Calculated properties

At the DFT-PBE level, quartz (silicon(IV) oxide) [#152] (+2.4% biaxial strain in the (0001) plane) shows a volume per atom of 14 Å³ per atom. When unstrained SiO2 (P3221) is measured, the volume is 12.56 Å³/atom (diffraction). At the DFT (LDA) level, RbLaS2 [R-3m] shows a volume per atom of 29 Å³ per atom. When RbLaS2 (R-3m) is measured, the volume is 30.54 Å³/atom (293 K, diffraction). At the Tersoff (force field) level, ordered Si0.5Ge0.5 [#164] (+3.6% uniaxial strain along [0001]) shows a volume per atom of 22 Å³ per atom. At the DFT-r2SCAN level, Cu [Fm-3m] shows a volume per atom of 11 Å³ per atom. Experiment gives it a volume of 11.60 Å³/atom (diffraction). At the PET-OMat-S (machine-learned potential) level, B2AsSb [#160] (at 8 GPa) shows a volume per atom of 15 Å³ per atom. According to optB88-vdW, breithauptite (NiSb) [P63/mmc] has a volume per atom of 18 Å³ per atom. Experimentally, NiSb (P63/mmc) has a volume of 17.22 Å³/atom (diffraction). At the DFT-r2SCAN level, ZrTe [P-6m2] (-1.2% uniaxial strain along [0001]) shows a volume per atom of 24 Å³ per atom. Experiment gives unstrained ZrTe (P-6m2) a volume of 23.68 Å³/atom (diffraction). At the LAK level, wurtzite aluminium nitride [#186] (-2% biaxial strain in the (0001) plane) shows a volume per atom of 10 Å³ per atom. Measurements on unstrained AlN (P63mc) find a volume of 10.43 Å³/atom (diffraction). At the PET-OMat-S (machine-learned potential) level, Mo2Ti [#139] shows a volume per atom of 16 Å³ per atom. According to DFT (LDA), BV2 [P-3m1] has a volume per atom of 11 Å³ per atom. At the DFT-PBEsol level, MoWC [#156] shows a volume per atom of 12 Å³ per atom. According to DFT-PBEsol, cadmium(II) selenide [#194] has a volume per atom of 23 Å³ per atom. Experimentally, CdSe (P63mc) has a volume of 28.05 Å³/atom (diffraction). At the PET-OMAD-S (machine-learned potential) level, Zn4SO3 [#215] shows a volume per atom of 13 Å³ per atom. According to DFT-PBE, ordered Al0.75In0.25P [#215] has a volume per atom of 22 Å³ per atom. At the DFT-r2SCAN level, beta-brass (CuZn) [Pm-3m] (at 12 GPa) shows a volume per atom of 12 Å³ per atom. As measured, CuZn (Pm-3m) at ambient pressure has a volume of 12.77 Å³/atom (diffraction). At the DFT-PBEsol level, zinc blende cadmium(II) telluride shows a volume per atom of 34 Å³ per atom. Measurements on it find a volume of 34.01 Å³/atom (diffraction). At the DFT (LDA) level, rutile-type iridium(IV) oxide (at 6 GPa) shows a volume per atom of 10 Å³ per atom. In experiments on IrO2 (P42/mnm) at ambient pressure, the volume is 10.68 Å³/atom (diffraction). At the DFT-PBEsol level, Rb [Im-3m] (+2.4% biaxial strain in the (111) plane) shows a volume per atom of 89 Å³ per atom. Experiment gives unstrained Rb (Im-3m) a volume of 88.56 Å³/atom (90 K, diffraction). According to GFN1-xTB (tight binding), zinc-blende AlP [F-43m] (+2.4% uniaxial strain along [001]) has a volume per atom of 22 Å³ per atom. At the DFT (LDA) level, L21 InCu2Ti shows a volume per atom of 14 Å³ per atom. In the lab, it shows a volume of 15.05 Å³/atom (diffraction). At the DFT (LDA) level, GaAlP2 [P-4m2] (+3.6% biaxial strain in the (110) plane) shows a volume per atom of 21 Å³ per atom. According to optB88-vdW, calcium dichloride [#225] has a volume per atom of 25 Å³ per atom. Experimentally, CaCl2 (Pnnm) has a volume of 28.09 Å³/atom (diffraction). According to DFT (LDA), Al3BN2P2 [#115] (+2.4% uniaxial strain along [001]) has a volume per atom of 13 Å³ per atom. According to DFT-PBEsol, Al2RhTi [#123] has a volume per atom of 15 Å³ per atom.